- Ga₂Au (#225), [001] axis strained uniaxially by -1.5%: GGA-PBEsol average volume per atom 18.7 Å^3/atom; vs experiment: unstrained Ga2Au (Fm-3m): volume 18.57 Å³/atom (diffraction)
- B2 AlCo (#221): rev-vdW-DF2 average volume per atom 11.4 Å^3/atom
- NaTiS2 (R-3m): GGA-PBEsol average volume per atom 17.5 Å^3/atom; vs experiment: volume 17.87 Å³/atom (diffraction)
- LaYO3 (P3m1), at 6 GPa: PET-MAD-S 1.6 (machine-learned potential) average volume per atom 14.3 Å^3/atom
- SiGeO4 (I41md): rigid-ion Morse (force field) average volume per atom 8.9 Å^3/atom
- MoRuTi₂ (#123): DFT-LDA average volume per atom 14.3 Å^3/atom
- wurtzite ZnS (P63mc): GGA-PBEsol average volume per atom 19.2 Å^3/atom; vs experiment: volume 19.81 Å³/atom (diffraction)
- fcc Cu, ε_biax = -0.8% in the (001) plane: vdW-DF-cx average volume per atom 11.3 Å^3/atom; vs experiment: unstrained Cu (Fm-3m): volume 11.81 Å³/atom (diffraction)